DFT results

When 1T-SiTe2 (space group P-3m1) is calculated with r2SCAN+SOC (remark: doubtful), the N(E) within ~0.2 eV of EF is 0.378 states/eV per atom and the mean magnitude of the group velocity on the Fermi surface is 4.743 10⁵ m/s.

We ran rev-vdW-DF2 on cubic Ba2Sb (space group Fm-3m) and found that its second-order elastic constant C44 is 6.02 GPa, its νH is 0.352, its longitudinal sound speed in the polycrystalline material is 2.791 km s⁻¹, its polycrystalline transverse sound velocity is 1.333 km s⁻¹ and its elastic-constant Debye temperature TD is 124.9 K.

We ran DFT (r2SCAN) on cubic Y2AgSi (space group Fm-3m) and found that its bulk modulus B0 is 79 GPa.

When tetragonal In2Al2P3As (space group P-4m2) (-1.5% axial strain in the [110] direction) is calculated with hybrid DFT (HSE06), the theoretical lowest direct bandgap is 1.855 eV, the strain energy per atom is 1.225 meV per atom and the uniaxial stress σ (positive in tension) is -1.091 GPa.

When monoclinic Rb2BaThS4 (space group P2/m) is calculated with PET-OMat-S+D3(BJ) (machine-learned potential), the formation enthalpy is -1.89 eV per atom.

We ran hybrid DFT (HSE06) on hexagonal Ti4Al3 (space group P6/mmm) and found that its bulk modulus B0 is 125 GPa.

We ran PET-MAD-S 1.6 (machine-learned potential) on B2 FeSi ((111) biaxial strain, ε = -1%) (remark: without LO-TO splitting) and found that its highest phonon wavenumber at q = 0 (without LO–TO splitting) is 370 cm⁻¹. Experiment gives unstrained FeSi (cubic B20, P213) a highest zone-centre phonon of 436 cm⁻¹ (Raman scattering).

We ran DFT-LDA on rhombohedral SnPb4Se4Te (space group R3m) and found that its bulk modulus B0 is 56 GPa.

We ran DFT (r2SCAN) on orthorhombic Ca3SiS (space group Imma) and found that its theoretical energy band gap is 0.88 eV.

When rhombohedral perovskite LaAlO3 (+0.8% axial strain in the [0001] direction) is calculated with HISS, the theoretical lowest direct bandgap is 6.151 eV. Measurements on unstrained LaAlO3 (R-3c) find a band gap of 5.6 eV (single crystal, optical measurement).

We ran DFT-LDA on trigonal Se ([0001]–[1-100] shear strain: +1.12%) (remark: doubtful: it relaxed to a cell whose proportions differ from the given one's by over 8%) and found that its theoretical lowest direct bandgap is 0.209 eV. When unstrained Se (P3221) is measured, the smallest direct gap is 1.95 eV (at an unstated temperature).

We ran DFT (r2SCAN) on monoclinic AlNbO4 (remark: doubtful: two programs disagree under PBEsol) and found that its shortest O–X distance (X in the first shell) is 1.793 Å.

When cubic BaMg3O4 (space group Pm-3m) is calculated with DFT (PBEsol) (remark: doubtful: the cell and its end members may not have kept one structure), the excess enthalpy over a mechanical mixture of Fm-3m MgO and Fm-3m BaO is 629.1 meV per atom.

We ran DFT (PBEsol) on V5Cr (space group Cmmm) (remark: doubtful: it relaxed to a cell whose proportions differ from the given one's by over 8%) and found that its atomic volume is 12.6 Å3/atom.

When orthorhombic Ba3Sn2O7 (space group Cmmm) is calculated with DD-RSH-CAM, the theoretical lowest direct bandgap is 4.931 eV.

We ran rSCAN on RuRhGa2 (space group P4/mmm) and found that its N(E) within ~0.2 eV of EF is 0.301 states/eV per atom and its mean magnitude of the group velocity on the Fermi surface is 7.084 10⁵ m/s.

When tetragonal TiMo7 (space group P4/mmm) (biaxially strained by -3% in the (001) plane, cell otherwise fixed) is calculated with DFT (r2SCAN) (remark: without LO-TO splitting), the highest phonon wavenumber at q = 0 (without LO–TO splitting) is 332 cm⁻¹.

When trigonal TiAs2O6F2 (space group P-3m1) is calculated with HSE06+D3 (remark: doubtful: two programs disagree under rVV10), the c-axis lattice parameter is 6.053 Å.

When trigonal CaGaGeH (space group P3m1) is calculated with hybrid DFT (HSE06), the theoretical lowest direct bandgap is 1.675 eV.

When cubic Zn3Y (space group Pm-3m) is calculated with HSE12, the lowest ω_opt(Γ) (< 0 if imaginary) is 66.88 cm⁻¹.

We ran GFN1-xTB (tight binding) on monoclinic Sn4Si3Ge3 (space group Cm) and found that its atomic volume is 26.3 Å3/atom.

We ran rVV10+SOC on orthorhombic ZnThN2 (space group Pmmn) and found that its CBM effective mass is 0.22 mₑ.

When rhombohedral MgZn4S5 (space group R3m) is calculated with DFT-LDA, the CBM effective mass is 0.17 mₑ.

When monoclinic Cs2OsO2F4 (space group C2/m) (-2.4% axial strain in the [001] direction) is calculated with DFT (PBEsol), the atomic volume is 18.3 Å3/atom.

When KHBr2 (space group P63/mmc) is calculated with DFT (r2SCAN), the harmonic mean of the directional hole effective masses is 1.524 mₑ.

We ran PBEsol+DMFT on rhombohedral LuCoH6 (space group R-3m) ((0001) biaxial strain, ε = +0.75%) and found that its long-time d-shell moment in the paramagnet (maximum over sites) is 0.000 μ_B and its max. instantaneous d moment is 1.234 μ_B.

When tetragonal FeIrCu2 (space group P4mm) is calculated with r2SCAN+rVV10 (remark: not the ground state), the N(E) within ~0.2 eV of EF is 0.802 states/eV per atom, the mean magnitude of the group velocity on the Fermi surface is 3.813 10⁵ m/s, the electron spin polarization in an energy window around EF is -3.61 % and the max. atomic spin moment ms is 3.027 μ_B.

We ran DFT (r2SCAN) on orthorhombic TiPdGe (space group Pnma) and found that its N(E) within ~0.4 eV of EF is 0.414 states/eV per atom, its GH is 75.87 GPa, its Hill-averaged Young's modulus is 197.4 GPa, its νH is 0.301, its longitudinal sound speed in the polycrystalline material is 5.734 km s⁻¹ and its polycrystalline transverse sound velocity is 3.059 km s⁻¹.

We ran DFT (PBEsol) on orthorhombic PbCd3Se3Te (space group Pmm2) ((010) biaxial strain, ε = -1.5%) (remark: without LO-TO splitting) and found that its highest phonon wavenumber at q = 0 (without LO–TO splitting) is 184 cm⁻¹.

When monoclinic ZnCdSn3O8 (space group Cm) (+1% axial strain in the [010] direction) is calculated with DFT (r2SCAN), the longest center-to-vertex distance in the Sn coordination polyhedron is 2.119 Å and the mean transverse strain ε_trans is -0.275 %.

We ran PET-OMAD-S (machine-learned potential) on tetragonal SrN2 (space group I4/mmm) (remark: without LO-TO splitting) and found that its highest phonon wavenumber at q = 0 (without LO–TO splitting) is 1555 cm⁻¹.

When orthorhombic BaY (space group Pmmn) is calculated with DFT (r2SCAN) (remark: doubtful), the electron-phonon interaction constant lambda is 0.799 and the electronic mean free path ℓ at room temperature is 1.412 nm.